- Sr$_{6}$ZrO$_{8}$ (Fm$\bar{3}$m): rigid-ion Morse (force field) volume 17.7 Å³ per atom
- Dy$_{4}$Ni$_{4}$BiSb$_{3}$ (P$\bar{4}$3m): PET-OMat-S (machine-learned potential) volume 21.6 Å³ per atom
- CaHfF$_{6}$ (C2/m): mBEEF volume 19.3 Å³ per atom
- fergusonite LaNbO4 (C2/c): PET-OMat-S (machine-learned potential) (remark: doubtful) volume 14.5 Å³ per atom; vs measured: volume 13.85 Å³/atom (diffraction)
- Cd3In2GaP3Se3 (Cm), at 3 GPa: HISS+SOC volume 24.6 Å³ per atom
- Ge$_{2}$Si (Imma): PBEsol (remark: doubtful: it relaxed to a cell whose proportions differ from the given one's by over 8%) volume 21.8 Å³ per atom
- MgTiPt$_{2}$ (P4/mmm): LDA volume 14.9 Å³ per atom
- ordered Mg$_{0.8}$Zn$_{0.2}$S (I4/m): HSE06 volume 17.2 Å³ per atom
- ordered SrAgP$_{0.5}$As$_{0.5}$ (P$\bar{6}$m2): r2SCAN volume 24.1 Å³ per atom
- ordered Sc$_{0.25}$In$_{0.5}$Ga$_{0.25}$N (C2/m), (010) biaxial strain, ε = +3%: r2SCAN volume 12.1 Å³ per atom
- bromellite (beryllium oxide), -1% uniaxial deformation along [1$\bar{1}$00]: SG4 volume 6.8 Å³ per atom; vs measured: unstrained BeO (P63mc): volume 6.90 Å³/atom (diffraction)
- ZrTiNbN$_{3}$ (I4mm): HSE06 volume 10.7 Å³ per atom